Q: What does HSE12 give for Mg2SiO4 (dimagnesium silicate) in #164?
A: The calculated largest eigenvalue gap in the neighborhood of the Fermi level is 7.228 eV and the calculated electronic gap between occupied and empty levels is 7.228 eV.
In the lab, Mg2SiO4 (Pnma) shows an optical gap of 8.4 eV (optical absorption and reflectivity).

Q: What does PBE0 give for a palladium substitutional on lithium in lithium chromium fluoride Li2CrF6 in #136 (1 in 8) (remark: doubtful)?
A: The calculated largest eigenvalue gap in the neighborhood of the Fermi level is 2.203 eV.

Q: What does HSE06 give for ordered Mg0.5Hg0.5O in #166?
A: The calculated largest eigenvalue gap in the neighborhood of the Fermi level is 3.581 eV and the calculated electronic gap between occupied and empty levels is 3.581 eV.

Task: estimate the HSE06 result for FeGe5N6O3 in #1 (middle pair).
Answer: calculated largest eigenvalue gap in the neighborhood of the Fermi level 1.774 eV, calculated electronic gap between occupied and empty levels 1.389 eV, total magnetic moment per cell 8 Bohr magnetons, highest spin moment of any atom 3.776 Bohr magnetons and energy change ΔE on forming the pair from isolated defects -0.170 eV

Q: What does PBEsol give for a silicon substitutional on boron (site 2 of 2) in Al5B2N7 in #160 (25% Si)?
A: The calculated largest eigenvalue gap in the neighborhood of the Fermi level is 1.069 eV and the calculated electronic gap between occupied and empty levels is 0.000 eV.

Q: What does TASK give for a sulfur substitutional on oxygen (site 5 of 5) in NaTePO5 in #2 (1 in 20)?
A: The calculated largest eigenvalue gap in the neighborhood of the Fermi level is 4.482 eV and the calculated electronic gap between occupied and empty levels is 4.482 eV.
Measurements on undoped NaTePO5 (P-1) find a band gap of 3.83 eV (powder, 298 K, UV-vis-NIR diffuse reflectance).

Q: What does HSE06 give for Al2Ga11MgN4P10 in #1?
A: The calculated largest eigenvalue gap in the neighborhood of the Fermi level is 1.284 eV and the calculated electronic gap between occupied and empty levels is 0.000 eV.

Task: estimate the PBEsol result for a neutral vacant barium site (site 1 of 2) in barium indium tungsten oxide Ba3In2WO9 in #164 (45-atom cell).
Answer: calculated largest eigenvalue gap in the neighborhood of the Fermi level 2.726 eV and calculated electronic gap between occupied and empty levels 0.000 eV

Task: estimate the HSE06 result for Ge substituting for S (2-fold site) in stibnite Sb2S3 in Pnma (1 in 24).
Answer: calculated largest eigenvalue gap in the neighborhood of the Fermi level 1.277 eV and calculated electronic gap between occupied and empty levels 1.277 eV
As measured, undoped Sb2S3 (Pnma) has a band gap of 1.7 eV (0 K).

Q: What does PBEsol give for a tellurium substitutional on bromine in a sheet of LuOBr (lutetium oxide bromide) (12.5% Te) (remark: doubtful: the moment doesn't fit the electron count, so bands are partly filled on this k-mesh)?
A: The calculated largest eigenvalue gap in the neighborhood of the Fermi level is 1.944 eV and the calculated electronic gap between occupied and empty levels is 0.000 eV.

Task: estimate the M06-SX result for a niobium substitutional on cadmium in zinc-blende cadmium(II) telluride in #216 (6.25% Nb) (remark: doubtful: the k-mesh, or the interpolation on it, may be too coarse).
Answer: calculated largest eigenvalue gap in the neighborhood of the Fermi level 1.183 eV, total magnetic moment per cell 3 Bohr magnetons and highest spin moment of any atom 1.590 Bohr magnetons
As measured, undoped CdTe (F-43m) has a band gap of 1.5 eV (bulk).

Task: estimate the HSE06 result for a bismuth substitutional on antimony in rosiaite-type manganese(II) antimonate (25% Bi).
Answer: calculated largest eigenvalue gap in the neighborhood of the Fermi level 1.863 eV, calculated electronic gap between occupied and empty levels 1.863 eV, total magnetic moment per cell 10 Bohr magnetons and highest spin moment of any atom 4.537 Bohr magnetons
Experimentally, MnSb2O6 (P321) has a band gap of 1.78 eV (nanostructure, photoacoustic spectroscopy).

Q: What does HSE06 give for a lead substitutional on tin (3-fold site) in Sn3O4 (tritin tetraoxide) in #14 (1 in 12)?
A: The calculated largest eigenvalue gap in the neighborhood of the Fermi level is 2.588 eV and the calculated electronic gap between occupied and empty levels is 2.588 eV.
Measurements on Sn3O4 (P21/c) find a band gap of 2.46 eV (powder, nanostructure, UV-vis diffuse reflectance).

Q: What does PBE0 give for a neutral vacant tellurium site (next to 2 Mo and 1 W) in ordered W0.25Mo0.75Se1.5Te0.5 in #6 (24-atom cell)?
A: The calculated largest eigenvalue gap in the neighborhood of the Fermi level is 1.276 eV and the calculated electronic gap between occupied and empty levels is 1.276 eV.

Task: estimate the DD-r2SCANH result for RbTaP2O8 in C2/m.
Answer: calculated largest eigenvalue gap in the neighborhood of the Fermi level 7.170 eV and calculated electronic gap between occupied and empty levels 7.170 eV

Task: estimate the HSE06 result for a strontium substitutional on barium in barium palladium nickel oxide BaPdNiO4 in #74 (1 in 4).
Answer: calculated largest eigenvalue gap in the neighborhood of the Fermi level 2.069 eV, calculated electronic gap between occupied and empty levels 2.069 eV, total magnetic moment per cell 8 Bohr magnetons and highest spin moment of any atom 1.737 Bohr magnetons